C54-TiSi2, +1.5% uniaxial strain along [010]; DFT (LDA); V/N 14 Å³/atom; vs measured: unstrained TiSi2 (Fddd): volume 14.14 Å³/atom (diffraction)
cubic AuSn2 (#225); MACE-MPA-0 (machine-learned potential); V/N 26 Å³/atom; vs measured: AuSn2 (Pbca): volume 23.88 Å³/atom (diffraction)
TaRhCoAl (P4mm); MACE-MPA-0 (machine-learned potential); V/N 14 Å³/atom
rhombohedral ordered CdS0.5Te0.5 (#160); PET-OMAD-S (machine-learned potential); V/N 29 Å³/atom
tetragonal ordered ZnSe0.5Te0.5 (#115), -1.2% biaxial strain in the (001) plane; r2SCAN+D4; V/N 25 Å³/atom
trigonal CoCuAl3 (#156); DFT (r2SCAN); V/N 14 Å³/atom
rhombohedral RuAg (#166); DFT (r2SCAN); V/N 15 Å³/atom
β1-NiZn (P4/mmm); DFT-PBEsol; V/N 11 Å³/atom; vs measured: volume 12.19 Å³/atom (diffraction)
hexagonal PtCu3 (#187); DFT-PBEsol; V/N 13 Å³/atom
alpha-cristobalite SiO2, at 6 GPa; PET-OMAD-S (machine-learned potential); V/N 11 Å³/atom; vs measured: SiO2 (P41212) at ambient pressure: volume 14.35 Å³/atom (diffraction)
antifluorite Li2O, at 8 GPa; RPBE; V/N 8 Å³/atom; vs measured: Li2O (Fm-3m) at ambient pressure: volume 8.18 Å³/atom (diffraction)
cubic Ta3HfC4 (#221); DFT-PBE; V/N 12 Å³/atom